Computed values

formula  space group  system  method  result  expt.
B2 CaCd  Pm-3m  -  SevenNet-l3i5 (machine-learned potential)  volume per atom 28.8 Å³ per atom  -
MgAl2S2Se2  R-3m  -0.8% biaxial strain parallel to (0001)  MACE-MPA-0+D3(BJ) (machine-learned potential)  lowest zone-center optical phonon frequency (negative if imaginary) 44.84 cm⁻¹  -
PbSnO3  P4mm  -  GW (G₀W₀@PBE)  computed E_g 1.91 eV  PbSnO3 (Fd-3m): band gap 2.8 eV (powder, UV-vis diffuse reflectance)
ordered Ge0.25Si0.75  P3m1  -  HSE06 hybrid DFT  computed E_g 0.93 eV  -
In2NAs  R3m  -3% biaxial strain parallel to (0001)  DFT-LDA  lowest zone-center optical phonon frequency (negative if imaginary) 46.32 cm⁻¹  -
rhombohedral Ba2BiSbO6  -  +1.6% biaxial strain parallel to (10-10)  GW (G₀W₀@PBE)  computed minimum direct band gap 3.781 eV  -
Cu  -  -  GFN1-xTB (tight binding)  volume per atom 14.0 Å³ per atom  volume 11.81 Å³/atom (diffraction)
ordered CdS0.75Se0.25  P-43m  uniaxial strain ε = -2% along [110]  Stillinger-Weber (force field)  energy relative to the unstrained structure 3.221 meV/atom; σ (uniaxial, tension positive) -2.027 GPa  -